Computed values

BaReIr5P2 [P4/mmm] / r2SCAN meta-GGA / atomic volume 17.3 Å³/atom
Mg2HfO4 [Imma] / r2SCAN meta-GGA / mass density 5.90 g/cm^3 / ΔE vs. competing phases 66 meV atom⁻¹ / E_coh per atom 6.28 eV atom⁻¹
K2BN2 [I4/mmm] / r2SCAN meta-GGA / atomic volume 19.2 Å³/atom
MnGeO4 [P2_1/c] / r2SCAN+U / magnetization M 0.00 μ_B/atom
Na2Mn5O10 [C2/m] / r2SCAN+U / magnetization M 1.00 μ_B/atom
Li3SbS4 [I-42m] / r2SCANh / computed min. direct gap 3.40 eV / computed fundamental gap including spin–orbit effects 3.33 eV / mass density 2.59 g/cm^3 / ΔE vs. competing phases 5 meV atom⁻¹
Zr2CuH2 [I4/mmm] / r2SCAN meta-GGA / computed bandgap 0.00 eV
Gd2MgMnO6 [P2_1/c] / DFT (PBE) / magnetization M 0.00 μ_B/atom
CeRh3 [Pm-3m] / r2SCAN meta-GGA / mass density 11.37 g/cm^3 / ΔE vs. competing phases -71 meV atom⁻¹ / E_coh per atom 5.73 eV atom⁻¹ / total density of states (TDOS) at EF 0.78 per eV per atom
LaPd3O4 [Pm-3n] / r2SCAN meta-GGA / atomic volume 12.9 Å³/atom
Hg4SeF2 [Fmm2] / HSE06 hybrid DFT / computed min. direct gap 1.77 eV
YCoBH [P4/nmm] / DFT (PBE) / magnetization M 0.00 μ_B/atom
LuAlO3 [R-3] / DFT (PBEsol) / atomic volume 11.2 Å³/atom
TaWC2 [R-3m] / r2SCAN meta-GGA / mass density 15.05 g/cm^3 / ΔE vs. competing phases 230 meV atom⁻¹ / E_coh per atom 7.99 eV atom⁻¹ / total density of states (TDOS) at EF 0.37 per eV per atom
Al(OH)3 [R3c] / r2SCAN+rVV10 / magnetization M 0.00 μ_B/atom
LaPd2Al3 [C2/m] / PBEsol, at 300 K with vibrations / V(300 K) from PBEsol including phonons 18.90 Å³/atom; vs observed: LaPd2Al3 (P6/mmm): volume 18.51 Å³/atom (diffraction)